Calculated properties

DFT (PBEsol) run on Suzuki phase Li6MgF8 finished: ΔEf = -3.04 eV/atom
DFT (PBE) run on BaSnGe2O7 (space group Imma) (remark: doubtful: it includes the strain energy of another functional's geometry) finished: ΔEf = -1.70 eV/atom
PET-MAD-S 1.6 (machine-learned potential) run on Re (space group P63/mmc) (remark: without LO-TO splitting) finished: highest phonon wavenumber at q = 0 (without LO–TO splitting) = 154 cm^-1
DFT (PBEsol) run on Ni1 Pd1 Si2 (space group P21), [001] axis strained uniaxially by -0.75% finished: volume = 12.6 Å^3/atom
HSE03 run on Mo1 Se2, 2D sheet finished: electron affinity (EA) = 3.89 eV
rSCAN run on Hf1 S4 Ti1 (space group P-3m1), -2% (0001) biaxial strain finished: calculated Eg^dir = 0.679 eV
LAK run on Hf2 N5 Ti2 V1 (space group R-3m) finished: electronic DOS in a window of about ±0.2 eV centered on the Fermi energy = 0.459 states/eV per atom
optB88-vdW run on Hf1 S4 Sn1 (space group P-3m1) finished: lowest zone-center optical phonon frequency (negative if imaginary) = 22.58 cm^-1
PET-OMat-S (machine-learned potential) run on Ag1 Mo1 (space group Cmmm), -0.8% (100) biaxial strain finished: volume = 16.4 Å^3/atom
DFT (PBEsol) run on Mg2 O6 Si1 Sn1 (space group R3) finished: average electron effective mass = 0.35 m_0
DFT (PBE) run on Co2Cu2Si (space group Ccc2) finished: volume = 12.1 Å^3/atom
WC run on hexagonal MoP, -0.8% (0001) biaxial strain finished: volume = 14.1 Å^3/atom [experimental value: unstrained MoP (P-6m2): volume 14.35 Å³/atom (diffraction)]
DFT (PBE) run on Pb1 Sn1 Te2 (space group R-3m) finished: calculated Eg = 0.23 eV
SevenNet-l3i5 (machine-learned potential) run on Ag1 Co1 Mn1 Sn1 (space group F-43m) finished: volume = 16.1 Å^3/atom
DFT (r2SCAN) run on Au3 Ir3 Mn2 (space group P-4m2) finished: electronic DOS in a window of about ±0.2 eV centered on the Fermi energy = 0.723 states/eV per atom, spin polarization near the Fermi level = 36.58 %, highest spin magnetic moment among all atomic sites = 3.982 μ_B
DFT (PBEsol) run on wurtzite ZnS (space group P63mc) finished: energy relative to zinc blende = 2.76 meV per atom